{"compound": "Sc(HPO4)(H2PO4)·H2O", "space_group": "P21/c", "method": "r2SCAN shifted to the HSE06 gap", "n (λ = 589 nm, E at 24° to c)": 1.57, "refractive index n_b at 589 nm": 1.59, "principal refractive index at 589 nm (30° from a)": 1.60}
{"compound": "PaSc2Na2Se6", "space_group": "C2/m", "method": "r2SCAN+rVV10", "total magnetic moment per atom [μ_B/atom]": 0.09}
{"compound": "V2ThSi2C", "space_group": "P4/mmm", "method": "r2SCAN", "L*": 72, "redness (a*)": 1, "CIELAB b*": -2, "C*_ab": 2}
{"compound": "TiZrSc", "space_group": "Cmcm", "method": "r2SCAN", "Fermi-level density of states [per eV per atom]": 1.03}
{"compound": "Sn2Ga3NiLa3", "space_group": "P-62m", "method": "r2SCAN", "reflection dip wavelength λ_dip [nm]": 540, "reflectance R(λ_dip) [%]": 50}
{"compound": "SnPt5Si", "space_group": "P4/mmm", "method": "r2SCAN", "Fermi-level density of states [per eV per atom]": 0.14}
{"compound": "ZnKPS4", "space_group": "P21/m", "method": "r2SCAN+rVV10", "ΔE(VB1–VB2) [eV]": 0.30}
{"compound": "Mn2Eu2BaO7", "space_group": "Cmcm", "method": "HSE06", "largest unsigned sphere-projected magnetic moment among europium sites [Bohr magnetons]": 6.05, "largest unsigned sphere-projected magnetic moment among manganese sites [Bohr magnetons]": 3.37}
{"compound": "Li2V2O5F2", "space_group": "Cc", "method": "r2SCAN", "E_f [eV/atom]": -2.66}
{"compound": "Ti4BaTe8", "space_group": "R-3m", "method": "r2SCAN+rVV10", "bulk modulus B [GPa]": 28}
{"compound": "RbGe", "space_group": "P-43n", "method": "r2SCAN", "atomic volume [Å3/atom]": 36.3, "experiment": "volume 35.92 Å³/atom (296 K, diffraction)"}
{"compound": "PdIr5Ti6", "space_group": "C2/m", "method": "r2SCAN", "Fermi-level density of states [per eV per atom]": 0.59}